Simulation summary

In$_4$PtNiCa$_2$ in Amm2; DFT-PBEsol (remark: without LO-TO splitting); highest zone-center phonon frequency: 196 cm⁻¹
TaW3Ag2 in Cmmm; DFT-PBEsol; volume: 16.3 Å³ per atom
W$_2$Ca$_3$N$_6$ in I4/mmm, (001) biaxial strain, ε = -3.6%; PET-MAD-S 1.6 (machine-learned potential); energy relative to the unstrained cell: 38.46 meV/atom; mean in-plane stress, positive in tension: -12.44 GPa
Ga$_3$BP$_4$ in Pmm2; DFT-PBEsol; volume: 17.7 Å³ per atom
AlGaS$_2$ in Pnma; DFT-r2SCAN; hole mass (harmonic mean over directions): 0.621 m_e
Li3LuAs2 in C2/m; DFT-HSE06; computed band gap: 0.67 eV
β-GaN; Tersoff (force field); volume: 11.4 Å³ per atom [measured: GaN (P63mc): volume 11.52 Å³/atom (diffraction)]
AgLaAs in P-6m2; DFT-HSE06; computed band gap: 0.00 eV
GaAlCu$_4$S$_6$ in Cm; DFT-r2SCAN; mean distance from Al to its 4 nearest neighbours: 2.269 Å; mean distance from Ga to its 4 nearest neighbours: 2.292 Å
RbNa2As in Fm-3m; DFT-r2SCAN; mean electron effective mass: 0.12 electron masses
Ru$_2$BaP$_2$ in Fmmm; HSE12+SOC; computed band gap: 0.00 eV
zircon-type VScO$_4$; DFT-PBEsol; mean lattice thermal conductivity at 300 K: 3.808 W/(m K); lattice thermal conductivity across the c axis at 300 K: 3.889 W/(m K); lattice thermal conductivity along the c axis at 300 K: 3.647 W/(m K); mean lattice thermal conductivity at 300 K with a single isotope of each element: 3.811 W/(m K)
Cu$_2$TaTi in P-6m2; TM (remark: doubtful: the cell isn't fully relaxed); formation energy: 0.24 eV per atom
PNO$_2$F$_6$ in C2/m; r²SCAN+D3(BJ); volume: 11.7 Å³ per atom
Ga$_2$SbB$_2$P$_5$ in Cm, lattice parameters set to Ga$_2$AlB$_2$P$_5$ values; DFT-r2SCAN; density of states within about 0.2 eV of the Fermi level: 0.231 states/eV per atom
HgCd$_2$S$_3$ in P6$_3$mc; evGW0@r²SCAN; computed band gap: 1.33 eV
IrLiO$_2$ in R-3m; DFT-r2SCAN; hole mass (harmonic mean over directions): 2.391 m_e
Ba3MgO4 in R-3c; DFT-r2SCAN; density: 5.501 g/cm³; mean distance to the nearest neighbour: 2.325 Å; lattice constant a: 7.990 Å; lattice constant c: 16.39 Å; mean distance from Mg to its 3 nearest neighbours: 1.885 Å
Al$_3$GaP$_3$Sb in Cm; DFT-PBEsol; computed band gap: 0.27 eV
B3As2Sb in I-4m2, +1% biaxial strain in the (001) plane; PBEsol on HSE06 bands+SOC; electron mobility at 300 K (mean over directions): 1434 cm²/(V s); electron mobility at 300 K (in the strained plane, on average): 2022 cm²/(V s); electron mobility at 300 K (normal to the strained plane): 256.8 cm²/(V s); hole mobility at 300 K (mean over directions): 2357 cm²/(V s); hole mobility at 300 K (in the strained plane, on average): 2322 cm²/(V s); hole mobility at 300 K (normal to the strained plane): 2428 cm²/(V s)
Al$_3$GaN$_2$P$_2$ in P3m1; vdW-DF2; elastic constant C44: 52.39 GPa; Poisson's ratio (Hill average): 0.247; Vickers hardness (empirical estimate): 8.794 GPa; longitudinal speed of sound in a polycrystal: 7.552 km/s; transverse speed of sound in a polycrystal: 4.376 km/s; elastic Debye temperature: 568.8 K
SnLa$_2$MgO$_6$ in R-3; DFT-r2SCAN; static dielectric constant: 42.9 [measured: SnLa2MgO6 (P21/c): static permittivity 19.7 (powder, Hakki-Coleman microwave resonator)]
Al$_2$Cd$_2$O$_5$ in R3m; SCAN+rVV10; hole mass (harmonic mean over directions): 2.608 m_e
In$_2$SnSe$_2$Te$_2$ in R3m; r²SCAN+rVV10; volume: 28.4 Å³ per atom
AlAuS$_2$ in I-42d; DFT-PBEsol; mean electron effective mass: 0.14 electron masses
Rb$_2$SeF$_4$Br$_2$ in I4/mmm; DFT-PBEsol; formation energy: -1.89 eV per atom
Hg$_5$CdS$_2$Se$_4$ in P1, (001) biaxial strain, ε = -1%; PET-MAD-S 1.6 (machine-learned potential) (remark: without LO-TO splitting); highest zone-center phonon frequency: 261 cm⁻¹
Hg$_2$Pb$_4$Se$_3$Te$_3$ in Cm; SevenNet-l3i5 (machine-learned potential) (remark: doubtful: the cell is unstable against strain in DFT); shear modulus (Hill average): 11.98 GPa; Young's modulus (Hill average): 29.02 GPa; Poisson's ratio (Hill average): 0.211; longitudinal speed of sound in a polycrystal: 2.015 km/s; transverse speed of sound in a polycrystal: 1.219 km/s; elastic Debye temperature: 126.7 K
Rh$_2$CaB$_2$ in Fddd; DFT-HSE06; density of states within about 0.2 eV of the Fermi level: 0.120 states/eV per atom
ZnIn$_2$Ba$_3$ in P4/mmm; DFT-PBEsol; shear modulus (Hill average): 13.92 GPa; Young's modulus (Hill average): 35.18 GPa; elastic constant C11: 33.40 GPa; elastic constant C12: 16.78 GPa; elastic constant C13: 22.39 GPa; elastic constant C33: 34.96 GPa
RuPtCuAl in Pmmm; DFT-PBEsol; transverse speed of sound in a polycrystal: 2.692 km/s; elastic Debye temperature: 380.3 K
Nb$_3$Ta$_2$Zr in P4/mmm; DFT-HSE06; volume: 18.8 Å³ per atom